triclinic YCr8Ti7F48 in P-1, triclinic; r2SCAN+U (remark: the magnetic order is undecided); largest atom-resolved magnetic moment: 2.43 μB; saturation magnetization: 0.43 T
rhombohedral RbNdS2 in R-3m, rhombohedral; r2SCAN+rVV10; V/N: 29.0 Å³/atom [experimental value: volume = 29.06 Å³/atom (293 K, diffraction)]
Ba3Al2P4 in Pnma; HSE06; calculated lowest direct bandgap: 2.00 eV; calculated band-gap energy (incl. SOC): 2.00 eV
Pt3Sn2 in Cmcm, neutral Sn vacancy, Sn-rich; r2SCAN; formation energy: 2.37 eV